Q: What does GGA-PBE give for a free-standing 2D crystal of GeSe (germanium(II) selenide)?
A: The a-axis lattice constant is 3.974 angstrom, the lattice parameter b is 4.256 angstrom, the mean nearest-neighbour (NN) spacing is 2.530 angstrom, the separation of the outermost nuclei along the surface normal is 2.603 angstrom and the mean interatomic distance between selenium and its 3 nearest neighbouring atoms is 2.621 angstrom.

Task: estimate the r²SCAN result for the point defect Cl_S in Ge4STe3 in Cm, monoclinic (on 1 of 4 sublattice sites).
Answer: a-axis lattice constant 12.06 angstrom, lattice parameter b 8.141 angstrom, lattice constant c 4.373 angstrom, average bond length at the dopant site (3 nearest neighbors) 2.854 angstrom and ΔV_atom/V_atom 0.391 %

Q: What does GGA-PBE give for the point defect Ga_Al (site 3 of 4) in Cu3Al5 in Pmm2, orthorhombic (10% Ga substitution)?
A: The a-axis lattice constant is 3.813 angstrom, the lattice parameter b is 5.545 angstrom, the lattice constant c is 5.474 angstrom, the average bond length at the dopant site (12 nearest neighbors) is 2.748 angstrom and the ΔV_atom/V_atom is 0.220 %.

Measurements on Ti6BSi2 (P-62m) find a = 6.803, c = 3.337 Å (polycrystal, 295 K, X-ray diffraction).
Task: estimate the GGA-PBEsol result for Ti6BSi2 in P-62m, hexagonal.
Answer: a-axis lattice constant 6.727 angstrom, lattice constant c 3.279 angstrom, ρ 4.576 g/cm^3, mean nearest-neighbour (NN) spacing 2.479 angstrom and mean interatomic distance between silicon and its 9 nearest neighbouring atoms 2.627 angstrom

In the lab, LiNbO3 (R3c) shows a = 5.147, c = 13.856 Å (trigonal R3c, 298 K) and a density of 4700 kg/m³ (single crystal, trigonal 3m).
Task: estimate the GGA-PBE result for ferroelectric LiNbO3 in R3c.
Answer: a-axis lattice constant 5.186 angstrom, lattice constant c 14.00 angstrom, ρ 4.517 g/cm^3, mean nearest-neighbour (NN) spacing 1.924 angstrom and minimum interatomic distance 1.885 angstrom

Task: estimate the GGA-PBE result for the point defect Ga_Al (next to 4 Ag and 8 Al) in AgAl3 in P4/mmm, tetragonal (-1% biaxial strain in the (001) plane, 1/24 doping).
Answer: a-axis lattice constant 2.860 angstrom, lattice constant c 8.078 angstrom, average bond length at the dopant site (12 nearest neighbors) 2.871 angstrom and ΔV_atom/V_atom 0.140 %

Measurements on V2O5 (Pmmn) find a = 11.512, b = 4.371, c = 3.564 Å (alpha, orthorhombic layered, Pmnm setting, X-ray diffraction, on the paper's own axes) and a density of 3.357 g/cm³ (rhombic, 291 K).
Task: estimate the GGA-PBEsol result for α-V2O5 in Pmmn.
Answer: a-axis lattice constant 3.535 angstrom, lattice parameter b 11.53 angstrom, lattice constant c 4.296 angstrom, ρ 3.448 g/cm^3, mean nearest-neighbour (NN) spacing 1.688 angstrom and minimum interatomic distance 1.579 angstrom

Q: What does GGA-PBE give for CsTeSeO6 in Imma, orthorhombic?
A: The a-axis lattice constant is 7.147 angstrom, the lattice parameter b is 7.341 angstrom and the lattice constant c is 10.25 angstrom.

Task: estimate the GGA-PBE result for Ga6P5As in Cm, monoclinic.
Answer: a-axis lattice constant 13.16 angstrom, lattice parameter b 3.918 angstrom and lattice constant c 11.12 angstrom

Measurements on YPb3 (Pm-3m) find a = 4.813 Å (experimental value quoted from Havinga et al. 1970).
Task: estimate the GGA-PBE result for YPb3 in Pm-3m, cubic.
Answer: a-axis lattice constant 4.899 angstrom, ρ 10.04 g/cm^3, mean nearest-neighbour (NN) spacing 3.464 angstrom and minimum interatomic distance 3.464 angstrom

Task: estimate the GGA-PBE result for GaAl2P3 in P1.
Answer: a-axis lattice constant 3.886 angstrom, lattice parameter b 6.387 angstrom and lattice constant c 10.27 angstrom

Q: What does r²SCAN give for InGa3Sb4 in P-43m?
A: The a-axis lattice constant is 6.241 angstrom.